DFT results

Calculations on Hf1 Sb2 (space group P4/nmm) with r2SCAN meta-GGA yield a width of the hyperbolic energy window of 0.00 eV, a CIELAB chroma C*_ab of 5, a lightness L* of 80, an a* (CIE 1976 L*a*b*) of -1, a CIELAB b* of 5 and a minimum ħω_p over polarizations of 2.35 eV.
Calculations on Li4 O12 Sn5 (space group C2/c) (temperature: 300, mass of: Sn, mass: 47.9) with Boltzmann equation in r2SCAN+U, with Sn's mass set to 47.9 yield a four-phonon scattering fraction for heat-carrying phonons at room temperature (BTE, r2SCAN+U, one element's mass changed) of 7.3 %, a phonon mean free path at 50% cumulative lattice thermal conductivity at room temperature (BTE, r2SCAN+U, one element's mass changed) of 29.5 nm, a r²SCAN+U phonon BTE thermal conductivity in the a direction at room temperature with a modified mass for one atomic species of 6.17 W/mK, a κ_ph along b (300 K, Peierls–Boltzmann equation, r²SCAN+U, mass substitution on one element) of 5.33 W/mK and a c-axis lattice thermal conductivity at room temperature from the Boltzmann transport equation in r2SCAN+U with the atomic mass of one element modified of 4.17 W/mK.
Calculations on Mg3 Nb2 O8 (space group C2/c) with r2SCAN+U, of the electrons alone, at long wavelengths yield a refractive index anisotropy (Δn) of 0.110 and an index of refraction of 1.979.
With r2SCAN meta-GGA, we obtain for CsCl-type YbPd (remark: the magnetic order is undecided) a largest local moment of 0.30 μB, a J_s of 0.00 T, a Fermi-level spin polarization magnitude of 0.00 % and an energy gain of the FM state over the most stable alternative spin configuration of -4 meV per magnetic atom.
Calculations on Bi2 Ca1 Mg2 (space group P-3m1) with Boltzmann equation in the hybrid HSE06 yield a relative weight of the Wigner coherence term in κ_lat at room temperature (BTE with the HSE06 hybrid functional) of 1.24 %, a κ_lat anisotropy (most conductive over least conductive direction) at room temperature in HSE06 of 1.06, a smallest eigenvalue of the HSE06 κ_l tensor at room temperature of 4.34 W/mK, a HSE06 average phonon linewidth-to-frequency ratio at room temperature of 1.6 % and an average lattice thermal conductivity at room temperature from the Boltzmann transport equation (HSE06) of 4.42 W/mK. Measurements on it find a thermal conductivity of 2.9 W/(m K) (polycrystal, 302 K, less the electrons' part).
With Boltzmann equation in r2SCAN, with Be's mass set to 65.4, we obtain for Be1 S4 Zn3 (space group R3m) (temperature: 300, mass of: Be, mass: 65.4) a share of κ_lat due to interband phonon tunnelling at room temperature (r2SCAN, Boltzmann equation, mass substitution on one element) of 2.31 %, a four-phonon contribution to the total scattering rate of heat-carrying phonons at room temperature with one element's mass modified (BTE, r2SCAN) of 10.1 %, a phonon MFP at 50% κ_L accumulation at room temperature from the r2SCAN BTE with the atomic mass of one element modified of 102.3 nm, a BTE-calculated LTC along the a axis at room temperature using r2SCAN with one element assigned a different mass of 13.68 W/mK, a r2SCAN lattice thermal conductivity κ_lat in the b direction at room temperature from the Boltzmann transport equation with one element's mass altered of 13.68 W/mK and a κ_L along c at room temperature (r2SCAN BTE, mass of one atomic species changed) of 15.86 W/mK.
Calculations on As1 Ni1 O4 (space group I4_1md) with r2SCAN+U yield a crystallographic density D_x of 5.85 g/cm³ and a decomposition energy ΔE_d (compound minus competing phases) of 104 meV per atom.
Calculations on La1 Mo5 O8 (space group P2_1/c) with HSE06 hybrid DFT yield a computed min. direct gap of 0.49 eV.